Compound  Symmetry  System  Functional  Remark  Result  measured
Hf2TiNi2  C2/m, No. 12  Ni-site Pd (Pd_{Ni}), 1/14 substitution  r2SCAN meta-GGA  doubtful: this method may have relaxed the cell to another structure than the given one  a-axis length 6.591 angstrom; length of lattice vector c 3.457 angstrom; average of the 7 shortest interatomic distances from the doping site 2.692 angstrom  -
NbRuNiAl  I-4m2, No. 119  -  r2SCAN meta-GGA  -  a-axis length 4.020 angstrom; length of lattice vector c 6.930 angstrom; crystallographic density D_x 8.294 g/cm³; average distance from each atom to its closest neighbor 2.654 angstrom; shortest interatomic distance d_min 2.654 angstrom  -
TiSn4S2Se8  P3m1, No. 156  -  r2SCAN+D3(BJ)  -  a-axis length 3.743 angstrom; length of lattice vector c 30.67 angstrom  -
PdPt6  C2/m, No. 12  -  DFT (PBEsol)  -  a-axis length 9.181 angstrom; lattice constant b 2.764 angstrom; length of lattice vector c 8.280 angstrom; crystallographic density D_x 20.29 g/cm³; average distance from each atom to its closest neighbor 2.751 angstrom; lattice parameter β (conventional cell) 95.71 °  -
FeIr3  Pm-3m, No. 221  Fe-site Al (Al_{Fe}), 1/8 substitution  r2SCAN meta-GGA  -  a-axis length 3.812 angstrom; average of the 12 shortest interatomic distances from the doping site 2.710 angstrom; relative change in mean atomic volume 0.086 %  -
Bi2Ge3O9  P63/m, No. 176  Bi-site Ti (Ti_{Bi}), 1/4 substitution  r2SCAN+D3(BJ)  -  a-axis length 6.879 angstrom; length of lattice vector c 9.867 angstrom; average of the 3 shortest interatomic distances from the doping site 1.897 angstrom; relative change in mean atomic volume -2.117 %  -
lithium tungsten oxide-IV  C2/c, No. 15  -  HSE06 hybrid DFT  -  a-axis length 9.799 angstrom; lattice constant b 5.916 angstrom; length of lattice vector c 5.003 angstrom; crystallographic density D_x 5.995 g/cm³; average distance from each atom to its closest neighbor 1.866 angstrom; lattice parameter β (conventional cell) 91.43 °  a = 9.753, b = 5.954, c = 4.994 Å (diffraction structure determination, on the paper's own axes)
RaCd2Sb2  P-3m1, No. 164  Cd-site Ag (Ag_{Cd}), 1/12 substitution  r2SCAN meta-GGA  -  a-axis length 4.833 angstrom; length of lattice vector c 8.372 angstrom; average of the 4 shortest interatomic distances from the doping site 2.914 angstrom; relative change in mean atomic volume -0.569 %  -
MoPd2Ge3  Pmc21, No. 26  -  r2SCAN meta-GGA  -  a-axis length 3.557 angstrom; lattice constant b 9.415 angstrom; length of lattice vector c 5.658 angstrom; crystallographic density D_x 9.231 g/cm³; average distance from each atom to its closest neighbor 2.507 angstrom; shortest interatomic distance d_min 2.468 angstrom  -
NbRh  P4/mmm, No. 123  Nb-site In (In_{Nb}), doped with 6.25% indium  r2SCAN meta-GGA  -  a-axis length 2.861 angstrom; length of lattice vector c 3.832 angstrom; average of the 12 shortest interatomic distances from the doping site 2.839 angstrom; relative change in mean atomic volume 0.343 %  -
SrCa3Sn4O12  Pm, No. 6  -  HSE06 hybrid DFT  -  a-axis length 5.561 angstrom; lattice constant b 7.940 angstrom; length of lattice vector c 5.691 angstrom  -
In2Ga3PAs4  Cm  -  r2SCAN meta-GGA  -  a-axis length 13.62 angstrom; lattice constant b 4.091 angstrom; length of lattice vector c 10.04 angstrom  -
NaCaP  F-43m, No. 216  -  HSE06 hybrid DFT  -  a-axis length 6.765 angstrom; crystallographic density D_x 2.018 g/cm³; average distance from each atom to its closest neighbor 2.929 angstrom; shortest interatomic distance d_min 2.929 angstrom  -
Sc2Ti2Ir3  C2/m, No. 12  -  r2SCAN meta-GGA  doubtful: a label or description may not fit the structure that was computed  a-axis length 7.573 angstrom  -
CoPdNi3  Imm2, No. 44  -  DFT (PBEsol)  -  a-axis length 2.542 angstrom; lattice constant b 3.510 angstrom; length of lattice vector c 12.69 angstrom; crystallographic density D_x 10.01 g/cm³; average distance from each atom to its closest neighbor 2.426 angstrom; average distance from Co to its 12 nearest neighbors 2.530 angstrom  -
Ba2SrCaS4  P2/m  As substituting for S (next to 3 Ba, 1 Ca and 2 Sr), 1 in 16  r2SCAN meta-GGA  -  a-axis length 7.557 angstrom; lattice constant b 4.376 angstrom; length of lattice vector c 7.554 angstrom; average of the 6 shortest interatomic distances from the doping site 3.165 angstrom; relative change in mean atomic volume 1.065 %  -